Computed values

Crystal & Space group & Case & Functional & Remark & Atomic volume [Å3/atom] & measured \\
\hline
monoclinic HfPtHg & P2₁/m & - & MACE-MPA-0 (machine-learned potential) & - & 19.3 & - \\
cubic CaMnCr₄Se₈ & F4̄3m & uniaxially strained by -0.5% along [111] & PET-OMat-S (machine-learned potential) & - & 23.1 & - \\
orthorhombic BSeF & Amm2 & - & r²SCAN+D3(BJ) & - & 19.6 & - \\
RbKO2 & C2/c & - & PET-MAD-S 1.6+D3(BJ) (machine-learned potential) & - & 20.0 & - \\
antifluorite dilithium oxide & - & - & rigid-ion Morse (force field) & - & 8.2 & volume = 8.22 Å³/atom (diffraction) \\
rhombohedral Mg₂Hg₂Se₃Te & R3m & - & r2SCAN & - & 29.6 & - \\
rhombohedral TiMo₂Nb₃C₃ & R3 & - & r²SCAN+SOC & - & 13.3 & - \\
PdFeOTe & P4/nmm & at 3 GPa & mBEEF & doubtful: it relaxed to a cell whose proportions differ from the given one's by over 8% & 16.5 & - \\
orthorhombic Nb₃Ir₅ & Amm2 & - & MS-PBEl & - & 15.1 & - \\
rhombohedral BeZn₄SSe₄ & R3m & - & r2SCAN & - & 21.0 & - \\
spinel trigermanium tetranitride & - & - & rMS-RPBEl & - & 10.1 & - \\
orthorhombic TaSi & Pnma & uniaxially strained by -1% along [001] & r2SCAN & - & 15.1 & - \\